Computed values

Within GFN1-xTB (tight binding), SiGe [Cmc21, #36] is found to have a volume of 23 Å³ per atom.
Within PET-MAD-S 1.6 (machine-learned potential), SnGeSb2Te5 [Cm, #8] is found to have a volume of 33 Å³ per atom.
Within DFT-LDA, Sn2Si3Ge11 [Pm] is found to have a volume of 23 Å³ per atom.
GeSnO4 [C2, #5] was studied in DFT (PBE), where its volume equals 21 Å³ per atom.
Zr3SiO8 [P2/m] was studied in rigid-ion Morse (force field), where its volume equals 12 Å³ per atom.
Within DFT (PBE), TiTa2NbO8 [C2/m, #12] is found to have a volume of 12 Å³ per atom.
Pd2Pt4Ge3 [Amm2, #38] was studied in DFT-LDA, where its volume equals 15 Å³ per atom.
Within DFT (PBEsol), ZnSe is found to have a volume of 22 Å³ per atom. Experimentally, it has a volume of 22.76 Å³/atom (diffraction).
MoTe2 [P21/m] was studied in PBE+D3(BJ), where its volume equals 24 Å³ per atom. In the lab, MoTe2 (P63/mmc) shows a volume of 24.96 Å³/atom (diffraction).
MgCd4ZnSe5S [Pm, #6] was studied in MACE-MPA-0 (machine-learned potential), where its volume equals 28 Å³ per atom.
Within DFT-LDA, 4H-Ge is found to have a volume of 22 Å³ per atom. Experiment gives Ge (Fd-3m) a volume of 22.64 Å³/atom (298 K, diffraction).
Within SevenNet-l3i5 (machine-learned potential), Ba4Sn2TiNbO12 [I4/mmm, #139] is found to have a volume of 14 Å³ per atom.